When ZnSeCl in P-1, #2 is calculated with r²SCAN+rVV10, the formation energy from the elements is -0.87 eV/atom.
We ran r2SCAN on Zr<sub>12</sub>Li<sub>3</sub>O<sub>8</sub>N<sub>8</sub> in P2/m, #10 and found that its formation energy from the elements is -2.42 eV/atom.
When HgPd<sub>5</sub> in C2/m, #12 is calculated with LDA, the formation energy from the elements is -0.10 eV/atom.
We ran r²SCAN+U on WCuYO<sub>6</sub> in Pna2<sub>1</sub>, #33 and found that its formation energy from the elements is -2.31 eV/atom.
When PbS<sub>2</sub> in I4/mcm, #140 is calculated with HSE06, the formation energy from the elements is -0.32 eV/atom.
When Sb<sub>2</sub>O<sub>5</sub> in C222<sub>1</sub>, #20 is calculated with HSE06, the formation energy from the elements is -1.24 eV/atom. Measurements on Sb2O5 (cubic) find a formation enthalpy of -234.4 kcal/mol, or -1.452 eV/atom (298 K).
We ran r2SCAN on Ir<sub>2</sub>NaSi<sub>2</sub> in P4/nmm, #129 and found that its formation energy from the elements is -0.64 eV/atom.
When W<sub>8</sub>Al<sub>3</sub>N<sub>16</sub> in R-3m, #166 is calculated with r2SCAN, the formation energy from the elements is -0.65 eV/atom.
When ScYNa2Te4 in P-3m1 is calculated with r²SCAN+rVV10, the formation energy from the elements is -1.48 eV/atom.
We ran r²SCAN+rVV10 on GaAl4As5 in P21 and found that its formation energy from the elements is -0.56 eV/atom.
We ran r2SCAN on GdSiS<sub>3</sub> in P2<sub>1</sub>/c, #14 and found that its formation energy from the elements is -1.52 eV/atom.
When β-Nb2N in P-31m is calculated with PBEsol, the formation energy from the elements is -1.07 eV/atom. As measured, it has a formation enthalpy of -255.6 kJ/mol (298.15 K, combustion bomb calorimetry).
We ran r²SCAN+U+rVV10 on Sr<sub>4</sub>CuO<sub>8</sub> in Cc, #9 and found that its formation energy from the elements is -2.11 eV/atom.
We ran r2SCAN on Au<sub>4</sub>Pt<sub>5</sub>B in Cmcm, #63 and found that its formation energy from the elements is -0.04 eV/atom.
When Al<sub>7</sub>Gd<sub>4</sub>Ca<sub>2</sub>Si<sub>3</sub>O<sub>23</sub>N in C2, #5 is calculated with r2SCAN, the formation energy from the elements is -3.33 eV/atom.
When Zr2InPbC in P-3m1 is calculated with r²SCAN+rVV10, the formation energy from the elements is -0.60 eV/atom.